{"compound": "HgSe", "space_group": "Pnma", "method": "r2SCAN+D3(BJ)", "atomic volume [A^3/atom]": 27.4, "measured": "HgSe (F-43m): volume 27.98 Å³/atom (diffraction)"}